Task: estimate the r²SCAN+rVV10 result for Ag₇NiSb₈S₈ (space group No. 1).
Answer: volume 26 Å³ per atom

Task: estimate the r²SCAN result for Ca₂₄RhRu₅O₃₆ (space group No. 147).
Answer: volume 13 Å³ per atom

Task: estimate the r²SCAN result for PtCu5Al2 (space group Pbam).
Answer: volume 13 Å³ per atom

In experiments on SiP2 (Pa-3), the volume is 15.28 Å³/atom (diffraction).
Task: estimate the r²SCAN+rVV10 result for orthorhombic SiP₂ (space group No. 55).
Answer: volume 21 Å³ per atom

Task: estimate the r²SCAN+rVV10 result for NaLaS₂ (space group No. 141).
Answer: volume 25 Å³ per atom

Task: estimate the r²SCANh result for Li₁₆Tl₁₅CuZn₁₆S₃₂ (space group No. 1) (treated as non-magnetic).
Answer: volume 21 Å³ per atom

Task: estimate the r²SCAN result for Heusler Ru₂TiSn.
Answer: volume 15 Å³ per atom

Experimentally, HfO2 (P21/c) has a volume of 11.53 Å³/atom (diffraction).
Task: estimate the r²SCAN0 result for HfO2 (space group P-43m) (no spin).
Answer: volume 11 Å³ per atom

Q: What does r²SCAN give for TaNb6In (space group Pm-3)?
A: The volume is 18 Å³ per atom.

Task: estimate the r²SCAN result for CuAg₉ (space group No. 123).
Answer: volume 17 Å³ per atom

Q: What does r²SCAN+rVV10 give for SbAs3Se6 (space group P-1)?
A: The volume is 27 Å³ per atom.

Q: What does r²SCAN give for Tb3AlC (space group Pm-3m)?
A: The volume is 24 Å³ per atom.

In the lab, Nb3Au (Pm-3n) shows a volume of 17.73 Å³/atom (diffraction).
Task: estimate the r²SCAN result for A15 Nb₃Au.
Answer: volume 18 Å³ per atom

Task: estimate the HSE result for Ca₁₆PN₈F₇ (space group No. 2).
Answer: volume 16 Å³ per atom

Task: estimate the r²SCAN result for TiTaSb (space group I4/mmm).
Answer: volume 19 Å³ per atom

Task: estimate the r²SCAN+rVV10 result for Ba₂CuGa (space group No. 160).
Answer: volume 38 Å³ per atom

In experiments on Cu3Mo2O8(OH)2 (P-1), the volume is 12.19 Å³/atom (296 K, diffraction).
Q: What does r²SCAN+U give for Cu₃Mo₂O₈(OH)₂ (space group No. 2)?
A: The volume is 12 Å³ per atom.

Task: estimate the r²SCAN+rVV10 result for Y₃Pt₂ (space group No. 148).
Answer: volume 24 Å³ per atom

Task: estimate the r²SCAN result for SrNiZn (space group Pnma).
Answer: volume 21 Å³ per atom

Task: estimate the r²SCAN result for Ca₃Ir(CN)₃ (space group No. 176).
Answer: volume 16 Å³ per atom

Q: What does r²SCAN give for Ca₂AlO₃I (space group No. 129)?
A: The volume is 16 Å³ per atom.

Task: estimate the r²SCAN result for ScNi₃ (space group No. 221).
Answer: volume 12 Å³ per atom

Task: estimate the r²SCANh result for LiZn14Ge16AsO48 (space group R3) (no spin).
Answer: volume 10 Å³ per atom

Task: estimate the r²SCAN result for Ba₄TiN₄ (space group No. 2).
Answer: volume 21 Å³ per atom

Q: What does r²SCAN give for InSn₂Te₃ (space group No. 164)?
A: The volume is 32 Å³ per atom.

Q: What does r²SCAN give for AlTiN₂ (space group No. 166)?
A: The volume is 9 Å³ per atom.

Task: estimate the r²SCAN result for MnPd₃Pt₄ (space group No. 139).
Answer: volume 15 Å³ per atom

Experiment gives CuS2 (P21) a volume of 15.50 Å³/atom (293 K, diffraction).
Q: What does r²SCAN give for CuS2 (space group Pnnm)?
A: The volume is 16 Å³ per atom.

Experimentally, AgAuZn2 (Fm-3m) has a volume of 15.60 Å³/atom (diffraction).
Task: estimate the r²SCAN result for AgAuZn2 (space group Fm-3m).
Answer: volume 16 Å³ per atom

Q: What does r²SCAN give for Fe2IrSi (space group F-43m)?
A: The volume is 12 Å³ per atom.

Task: estimate the r²SCAN+rVV10 result for PSe (space group P21/c).
Answer: volume 26 Å³ per atom

Q: What does r²SCANh give for LiLaBi₂ (space group No. 129)?
A: The volume is 29 Å³ per atom.